Calculated properties

Formula	Space group	Case	Functional	Remark	Result	experimental value
silver thallium telluride AgTlTe2	I-4m2	-	r2SCAN+rVV10	-	mean Fermi velocity 8.891 10⁵ m/s	-
chalcopyrite ZnGeSb2	I-42d	-	PET-OMAD-S (machine-learned potential)	without LO-TO splitting	highest zone-center phonon 221 cm⁻¹	-
zinc tin sulfide ZnSnS2	P4mm	-	rev-vdW-DF2	-	formation energy -0.41 eV per atom	-
barium cerium molybdenum sulfide Ba2CeMoS6	P4/mmm	-	DFT-PBEsol	-	magnetic moment 0.14 μB per atom	-
2H-molybdenum ditelluride	-	+1.5% uniaxial strain parallel to [11-20]	DFT-HSE06	-	computed band gap 1.13 eV	unstrained MoTe2 (2H, P63/mmc): band gap 0.88 eV (300 K, infrared measurement at ambient conditions)
LaSiGeTaO8	I-4m2	biaxially strained by -0.75% in the (100) plane	PET-OMAD-S (machine-learned potential)	-	energy relative to the unstrained cell 1.878 meV/atom; mean in-plane stress, positive in tension -3.373 GPa	-
Mg2HgSeTe2	I-4m2	-	DFT-PBEsol	-	computed smallest direct gap 0.738 eV	-
Zr2Nb3C2N3	Cm	+1.5% uniaxial strain parallel to [100]	DFT-PBEsol	-	volume 11.4 Å³ per atom	-
CuBi intermetallic	Fm-3m	-	DFT-PBEsol	-	lattice constant a 5.523 Å; density 10.74 g/cm³; mean distance to the nearest neighbour 2.761 Å	-
double perovskite barium iron molybdate	-	at 1.5 gigapascals	DFT-PBE	-	lattice constant a 8.102 Å; density 6.525 g/cm³; mean distance to the nearest neighbour 2.152 Å; shortest distance from O to its first shell of neighbours 1.956 Å; longest distance from O to its first shell of neighbours 2.095 Å; change in volume -1.060 %	Ba2FeMoO6 (double perovskite, Fm-3m) at ambient pressure: a = 8.06 Å
BiSbSTe2	R3m	-	PET-OMat-S+D3(BJ) (machine-learned potential)	without LO-TO splitting	highest zone-center phonon 196 cm⁻¹	-
BaHfZn2 intermetallic	P4/mmm	-2% uniaxial strain parallel to [110]	SevenNet-l3i5 (machine-learned potential)	doubtful: it relaxed to a cell whose proportions differ from the given one's by over 8%	lowest optical phonon at the zone centre (negative if imaginary) 61.31 cm⁻¹	-
Chevrel-phase NaMo6Se8	-	biaxially strained by +3% in the (10-10) plane	GFN1-xTB (tight binding)	-	volume 20.9 Å³ per atom	unstrained NaMo6Se8 (R-3): volume 20.66 Å³/atom (300 K, diffraction)
Cu2Co3Ni3 intermetallic	R-3m	-	DFT-PBEsol	-	density of states within about 0.2 eV of the Fermi level 1.381 states/eV per atom; spin polarisation near the Fermi level -76.52 %; largest spin moment on one atom 1.833 μB	-
ZrNCl	R-3m	-4.5% biaxial strain in the (0001) plane	DFT (LDA)	-	volume 15.7 Å³ per atom	unstrained ZrNCl (R-3m): volume 17.29 Å³/atom (diffraction)
barium strontium hafnium oxide BaSrHf2O6	P4/mmm	biaxially strained by +1% in the (001) plane	HSE06@PBE	-	computed band gap 5.29 eV	-